Simulation summary

1. Fe2GaN [P21, no. 4]: PBE (remark: doubtful: it includes the strain energy of another functional's geometry) formation energy 0.06 eV/atom
2. AlAs2In4Sb3 [Cm, no. 8], (0 1 0) slab, 6.7 Å thick film: HSE06 electron affinity 4.40 eV
3. ZrMoS4 [Pmmn], sheet, 1 layer: PBE+D3(BJ) cleavage energy 0.51 J/m2
4. Al2RhRu [P4/mmm, no. 123], neutral Rh-site vacancy (VRh), 32-atom simulation cell, with respect to the elemental phases: PBEsol formation energy 2.56 eV
5. Cs4F5Rb [C2/m, no. 12]: PET-MAD-S 1.6 (machine-learned potential) shear modulus (Hill average) 11.58 GPa, Young's modulus (Hill average) 30.01 GPa, Poisson's ratio (Hill average) 0.295, longitudinal speed of sound in a polycrystal 2.972 km/s, transverse speed of sound in a polycrystal 1.602 km/s, elastic Debye temperature 179.3 K
6. Cd3HgMgTe5 [Imm2, no. 44], neutral Te-site vacancy (VTe) (site 3 of 5), 30 atoms/cell: HSEsol computed widest gap near the Fermi level 1.345 eV, computed gap between filled and empty levels 1.345 eV
7. BaGaPtZn [R3m, no. 160]: LDA density of states within about 0.2 eV of the Fermi level 0.493 states/eV per atom, mean Fermi velocity 5.491 10⁵ m/s
8. In6S2Se3Te [Cm, no. 8]: PBE+D3 (remark: doubtful: it includes the strain energy of another functional's geometry) formation energy -0.52 eV/atom
9. GeO4Sn [Cmmm, no. 65], (0 1 0) slab, 10.0 Å thick film: PBE electron affinity 6.35 eV
10. C2GaV [P63mc, no. 186]: PBEsol (remark: without LO-TO splitting) highest zone-center phonon frequency 834 cm-1
11. AsGa5P4 [R3m, no. 160], (11-20) slab, 3.9 Å thick film: r²SCAN computed band gap 2.12 eV; vs experimental value: bulk AsGa5P4 (alloy, F-43m): band gap 2.2 eV (300 K)
12. B5N3As2 [R3m]: PET-OMat-S (machine-learned potential) elastic constant C44 120.7 GPa
13. In2SSe, Br replacing Se (BrSe) in a sheet, 1 out of 9: WC (remark: doubtful) net spin moment of the cell 0.071 μB, largest spin moment on one atom 0.003 μB
14. CoNi3Si8 [Pm-3m, no. 221]: PBEsol density of states within about 0.4 eV of the Fermi level 0.197 states/eV per atom
15. Al2NbO8Ta [Pnc2, no. 30]: r²SCAN lattice constant a 4.761 Å, lattice constant b 4.472 Å, lattice constant c 11.30 Å
16. MgZn3O4 [Cm]: PBE computed smallest direct gap 1.260 eV; vs experimental value: MgZn3O4 (alloy, P63mc): band gap 3.83 eV (film, optical absorption)